Computed values

We ran r²SCAN on LuF3 in Pm-3m and found that its volume is 19 Å³ per atom.
We ran r²SCAN on Mn5Ge in Cmmm and found that its volume is 14 Å³ per atom.
When GaSr2GeSe5 in Cmc21 is calculated with r2SCAN+rVV10, the volume is 26 Å³ per atom.
When UCs2F6 in P-3m1 is calculated with r2SCAN+U, the volume is 21 Å³ per atom.
We ran r²SCAN on Ag3VO4 in Pmn21 and found that its volume is 15 Å³ per atom. When Ag3VO4 (C2/c) is measured, the volume is 14.55 Å³/atom (153 K, diffraction).
We ran r2SCAN+rVV10 on Hg2RbBr5 in P21/m and found that its volume is 33 Å³ per atom.
When Pd8Hf2P in Immm is calculated with r²SCAN, the volume is 16 Å³ per atom.
We ran r²SCAN on IrCuTeO6 in P-31c and found that its volume is 11 Å³ per atom.
When Al5Ag6 in P-1 is calculated with r²SCAN, the volume is 16 Å³ per atom.
When Sn6Ag3Ba2 in P-62m is calculated with r²SCAN, the volume is 28 Å³ per atom.
When CrMo2V3 in Cmmm is calculated with r²SCAN, the volume is 14 Å³ per atom.
We ran r2SCAN+rVV10 on Te2O3F2 in P-1 and found that its volume is 14 Å³ per atom.
We ran r²SCAN on RuRhP in Pnma and found that its volume is 13 Å³ per atom.
We ran r²SCAN on LiZrSbS4 in Imma and found that its volume is 23 Å³ per atom.
We ran r²SCAN on RaPaP2O8 in C2/c and found that its volume is 14 Å³ per atom.
When WTa in P21/m is calculated with r²SCAN, the volume is 17 Å³ per atom.
We ran r²SCAN on Ni3Sc2Si in R-3m and found that its volume is 14 Å³ per atom.
When Sn2AuAgTe4 in P2/m is calculated with r2SCAN+rVV10, the volume is 27 Å³ per atom.
When MgLa2CSb in P4/mmm is calculated with r²SCAN, the volume is 25 Å³ per atom.
We ran r²SCAN on Ag3YCa2 in P4/mmm and found that its volume is 25 Å³ per atom.
We ran r²SCAN on Al3GaAg2 in P63/mmc and found that its volume is 16 Å³ per atom.
When Sc5NiPt4 in P4/mmm is calculated with r²SCAN, the volume is 17 Å³ per atom.
We ran r²SCAN on Sm3Pm5N8 in R-3m and found that its volume is 16 Å³ per atom.
We ran r²SCAN on Zn2PtMgBa in Imm2 and found that its volume is 23 Å³ per atom.